WMoS3Te, sheet, +1.6% biaxial strain in its plane by PBEsol (remark: doubtful) → IP 5.84 eV
Fe3CoTa4 [P4/mmm, #123] by r2SCAN+rVV10 → calculated VBM–CBM gap 0.00 eV
HfSnS3Se [Cm] by r2SCAN+D3(BJ) → unit cell dimension a 13.63 Å, b-axis length 3.667 Å, unit-cell parameter c 6.410 Å, mass per unit volume 5.518 g/cm^3, nearest-neighbor distance averaged over all atoms 2.557 Å, β (conventional cell) 117.4 deg
YBa5O6 [C2/m, #12] by LDA → density of states within about 0.4 eV of the Fermi energy 0.178 states/eV per atom
CuPt6Fe [I4/mmm, #139] by PBEsol → atomic volume 14.2 Å³/atom
Sn3MoS5Se3 [Cm, #8] by HSE06 → calculated VBM–CBM gap 0.00 eV
C2H4N4 [P21/c, #14], at p = 1.5 GPa by r2SCAN+D3(BJ) (remark: doubtful) → unit cell dimension a 3.488 Å [measured: C2H4N4 (P21/c): a = 3.787, b = 12.409, c = 9.118 Å (single crystal, 200 K, single-crystal X-ray diffraction, on the paper's own axes)]
LiYBr4 [P2/m] by rev-vdW-DF2 → calculated direct gap E_g,dir 2.917 eV
Mg4SiGe3N8 [P-4, #81] by HSE06 → mass per unit volume 4.159 g/cm^3, nearest-neighbor distance averaged over all atoms 1.882 Å, unit cell dimension a 4.652 Å, unit-cell parameter c 8.399 Å, ⟨d⟩ from the Mg site to its 4 NNs 2.085 Å
ordered Ba0.5Sr0.5O [P-6m2, #187], -1% strain applied along the [11-20] axis by PBEsol → unit-cell parameter c 6.372 Å, mass per unit volume 5.881 g/cm^3, nearest-neighbor distance averaged over all atoms 2.603 Å, d_min(O–first shell) 2.581 Å, first-shell O bond distance (max.) 2.685 Å, avg. transverse strain ε_T 0.286 %
Sb2S2Se [R3m] by RPA@r2SCAN (remark: doubtful: it includes the strain energy of another functional's geometry) → formation energy per atom -0.29 eV/atom
HfPdCu [I4mm] by HSE06 → density of states within about 0.2 eV of the Fermi energy 0.285 states/eV per atom, mean Fermi velocity ⟨v_F⟩ 6.554 10⁵ m/s